At the PW91 level, hafnium silicate (HfSiO4) in F-43m, no. 216 shows a formation energy per atom of -3.03 eV per atom. Measurements on HfSiO4 (I41/amd) find a formation enthalpy of -2050 kJ/mol (powder, 298 K, drop solution calorimetry).
According to HSE03, DyTaO4 in P2/c (remark: doubtful) has a computed Eg of 5.37 eV.
At the DFT-PBEsol level, B2 RhY (-2.25% uniaxial strain along [001]) shows a cell volume per atom of 19.2 Å³/atom. Experimentally, unstrained RhY (Pm-3m) has a volume of 19.77 Å³/atom (diffraction).
According to PBE+U, Ga12PdGd2 in P4/nbm, no. 125 has a formation energy per atom of -0.38 eV per atom.
According to SCAN, NiAs-type chromium antimonide in P63/mmc, no. 194 (spins alternating (0001) planes) has a magnetic moment per atom of 0.00 μ_B/atom.
At the TPSS level, ordered Ta0.5Nb0.5C in P-6m2, no. 187 (on the lattice of TaNbN2) shows a DOS within ~0.2 eV of EF of 0.791 states/eV per atom.
At the rev-vdW-DF2 level, BiSnSbS4 in R3m, no. 160 shows a theoretical density of 5.430 g cm⁻³, a mean nearest-neighbor separation of 2.740 Å, a unit-cell parameter a of 3.983 Å, a c of 38.58 Å and a d_avg (S site to first-shell neighbours) of 2.799 Å.
According to rSCAN, scandium oxysulfide (Sc2O2S) in I4/mmm, no. 139 (on the lattice of Sc2O2Se) has a hole effective mass mh* harmonically averaged over directions of 0.667 m_e.
At the DFT-PBE level, Ta7Fe6 in R-3m (spins ferromagnetic) shows a cell volume per atom of 14.7 Å³/atom.
According to PET-MAD-S 1.6 (machine-learned potential), Sn4As3 in R-3m, no. 166 (+3.6% uniaxial strain along [1-100]) has a strain energy of 6.959 meV/atom and a σ (uniaxial, tension positive) of 2.505 GPa.
According to DFT-PBE, CuAu-ordered InGaP2 in P-4m2 has a theoretical density of 4.345 g cm⁻³, a mean nearest-neighbor separation of 2.450 Å, a unit-cell parameter a of 4.043 Å, a c of 5.764 Å and an average distance from the P site to its 4 nearest neighbors of 2.484 Å.
According to PBEsol+D3, ordered Cd0.5Zn0.5F2 in Cmmm, no. 65 has a frequency of the lowest Γ-point optical mode (negative values denote imaginary frequencies) of -66.81 cm^-1.
According to PBE+U, Co2Rb6O5 in P42/mnm, no. 136 has a formation energy per atom of -1.37 eV per atom.
According to DFT-PBE, ferroelectric LiNbO3 in R3c (+1.6% uniaxial strain along [11-20]) has a unit-cell parameter a of 5.195 Å, a c of 13.97 Å, a theoretical density of 4.466 g cm⁻³, a mean nearest-neighbor separation of 1.924 Å, a minimum distance from Nb to its nearest neighbors of 1.876 Å and a longest Nb–X distance (X = first-shell neighbor) of 1.902 Å. As measured, unstrained LiNbO3 (R3c) has a = 5.15, c = 13.864 Å (single crystal, 298 K, congruent composition). As measured, unstrained LiNbO3 (point group 3m, R3c) has a density of 4.7 g/cm³ (single crystal).
At the DFT-PBE level, SnZrSr2O6 in P4/mmm, no. 123 shows a cell volume per atom of 14.4 Å³/atom.
At the HSE06@PBE level, AlTlTe2 in I4/mcm, no. 140 shows a computed Eg of 1.00 eV.